Simulation summary

Q: What does SevenNet-l3i5 (machine-learned potential) give for KSr$_2$Nb$_3$O$_{10}$ (P4/mmm, #123)?
A: The lowest optical phonon at the zone centre (negative if imaginary) is -63.87 cm⁻¹.

Task: estimate the LDA result for rhombohedral tin(II) telluride.
Answer: volume 29.9 Å³/atom
In the lab, SnTe (Fm-3m) shows a volume of 31.11 Å³/atom (diffraction).

Q: What does RPA@r²SCAN give for NaGaSe$_2$O$_8$ (C2/m, #12)?
A: The formation energy is -1.26 eV/atom.

Task: estimate the PBEsol result for CsLiMgO$_2$ (C2/m, #12).
Answer: volume 15.0 Å³/atom

Q: What does PBEsol give for Y$_2$PtAu (Amm2, #38) (remark: without LO-TO splitting)?
A: The highest zone-center phonon is 174 cm-1.

Task: estimate the PET-MAD-S 1.6 (machine-learned potential) result for TiPtAu (P4/nmm).
Answer: volume 16.3 Å³/atom

Task: estimate the PBEsol+SOC result for AcCuTeO$_6$ (P312, #149).
Answer: largest spin moment on one atom 0.887 μB and largest orbital moment on one atom, in size 0.080 μB

Task: estimate the PBEsol result for SnGe$_2$N$_4$ (Imma, #74) ((010) in-plane biaxial strain of +1%).
Answer: volume 11.2 Å³/atom

Q: What does MACE-MPA-0 (machine-learned potential) give for LaLu$_3$S$_8$ (P1, #1)?
A: The bulk modulus is 72 GPa.

Task: estimate the PBEsol result for BaSr3Si8 (R32).
Answer: formation energy -0.42 eV/atom

Q: What does HSE06 give for K2PbGeBr6 (R3)?
A: The calculated band gap is 2.88 eV.

Task: estimate the PET-OMat-S+D3(BJ) (machine-learned potential) result for AgHg2GaSe3S (Cm).
Answer: lowest optical phonon at the zone centre (negative if imaginary) 18.92 cm⁻¹

Q: What does PET-MAD-S 1.6 (machine-learned potential) give for TaMo2VSi4 (Pmm2) (remark: doubtful: it relaxed to a cell whose proportions differ from the given one's by over 8%)?
A: The lowest optical phonon at the zone centre (negative if imaginary) is 122.2 cm⁻¹.

Q: What does r²SCANh give for Sr2MnZnO2Se2 (Cm)?
A: The largest spin moment on one atom is 4.003 μB.

Q: What does r²SCAN give for Ba$_2$Sc$_2$O$_5$ (C2/m, #12)?
A: The electron effective mass is 0.95 m_e.

Task: estimate the DD-r²SCANH result for K2Na2SiO4 (C2/m).
Answer: calculated band gap 3.14 eV